Computed values

compound & space group & case & functional & cell volume per atom [Å3/atom] & expt. \\
\hline
CdHg₃Te₄ & I4̄2m, no. 121 & - & BEEF-vdW & 38.1 & - \\
InGaAl₂P₃As & Cm, no. 8 & - & GFN1-xTB (tight binding) & 22.7 & - \\
Ni10SnSb & C2/m & - & PET-OMat-S (machine-learned potential) & 12.2 & - \\
ScMoN₃ & Ama2, no. 40 & - & r²SCAN & 13.1 & - \\
Mg₅HgS₂Se₂Te₂ & P1, no. 1 & - & r²SCAN & 27.7 & - \\
TiNb₂ & P6₃/mmc, no. 194 & - & r²SCAN & 17.8 & - \\
Y₃Sb₂Te & P3̄m1, no. 164 & - & GGA-PBEsol & 28.5 & - \\
Nb6Mo5W & Imm2 & - & PET-MAD-S 1.6 (machine-learned potential) & 16.8 & - \\
WZnAl₂ & I4̄m2, no. 119 & biaxial ε_∥ = +1%, (001) plane & PET-OMat-S (machine-learned potential) & 15.1 & - \\
LaAgAuSi₂ & F222, no. 22 & - & BLYP & 21.2 & - \\
Li2O & Fm-3m & - & HSE & 7.9 & volume 8.23 Å³/atom (diffraction) \\
LuNiSiN & P4/nmm, no. 129 & - & SevenNet-l3i5 (machine-learned potential) & 13.7 & - \\